r²SCAN gives neutral N on the As site (NAs) (next to 3 Al and 1 In) in monoclinic Al2InN2As (Cm) (36-atom host supercell) a mean density of states in a window of roughly ±0.4 eV centred on E_F of 0.048 states/eV per atom.

SCAN+rVV10 predicts that Hf-site Sc (ScHf) in tetragonal HfAsP (P4/nmm) (on 1 of 8 sublattice sites) (remark: doubtful: it includes the strain energy of another functional's geometry) has a substitutional energy of -0.1 eV.

r²SCAN predicts that tetragonal Ag4PdCa5 (101) (P4/mmm) (t_film = 14.1 Å) has a mean density of states in a window of roughly ±0.2 eV centred on E_F of 0.533 states/eV per atom.

r²SCAN predicts that the (100) surface of V2Se3 (P-1) (12.3 Å film) (remark: not the ground state) has a γ_surf of 0.9 J m-2.

HISS gives a two-dimensional structure of monoclinic bismuth sulfobromide (BiSBr) (P21/m) (3-layer-thick film) an electron affinity χ of 4.8 eV.

r²SCAN+D3(BJ) predicts that a neutral O vacancy (VO) in orthorhombic InZnNO (Pca21) (32-atom cell, chemical potentials of the pure elements) has a formation energy E_f of 4.2 eV.

r²SCAN predicts that Ni-site Zn (ZnNi) in cubic NiIrTiSc (F-43m) (on 1 of 8 sublattice sites) has a unit-cell edge length a of 6.252 Å, an average distance from the dopant site to its 8 nearest neighbors of 2.750 Å and a change in cell volume per atom of 0.833 %.

rVV10 predicts that monoclinic Ga5InSe5S (Cm) has a calculated bandgap energy of 0.3 eV.

HSE gives the (101) surface of Zr2TiGa2 (P4/mbm) (5.0 Å film) (remark: doubtful: it includes the strain energy of another functional's geometry) a γ_surf of 2.1 J m-2.

PET-OMAD-S (machine-learned potential) predicts that hexagonal Mo3BaSe3 (P63/m) has a ΔH_f of -0.9 eV atom⁻¹.

GGA-PBEsol gives Cu3Nb2O8 (P-1) (remark: not the ground state) a mean density of states in a window of roughly ±0.4 eV centred on E_F of 0.295 states/eV per atom, a spin polarization P close to the Fermi level of -8.61 % and a highest spin magnetic moment among all atomic sites of 0.541 μ_B. As measured, it has an ordered moment of 0.89 μB (triclinic, polar helicoidal magnetic phase, powder, for Cu, 1.6 K).

r²SCAN gives As-site Si (SiAs) (next to 4 Al) in trigonal Al2BP2As (P3m1) (on 1 of 8 sublattice sites) a substitutional energy of 2.1 eV.

r²SCAN predicts that the (10-11) surface of IrNi2Sb6 (P-31m) (11.3 Å film) has a WF of 4.7 eV.

MACE-MPA-0 (machine-learned potential) predicts that Au-site Ag (AgAu) (site 2 of 2) in tetragonal Au4ZrSc5 (P4/mmm) (on 1 of 16 sublattice sites) has a substitutional energy of 1.0 eV.

rMS-RPBEl gives neutral Fe on the Cr site (FeCr) in rhombohedral Fe3CrTa2 (R-3m) (24-atom host supercell) a mean density of states in a window of roughly ±0.4 eV centred on E_F of 1.006 states/eV per atom, a spin polarization P close to the Fermi level of 7.24 %, a total magnetic moment per cell of 25.32 μ_B and a highest spin magnetic moment among all atomic sites of 2.107 μ_B.

GGA-PBEsol predicts that rhombohedral Mo3V3Sb2 (10-10) (R32) (t_film = 8.1 Å) has a WF of 4.2 eV.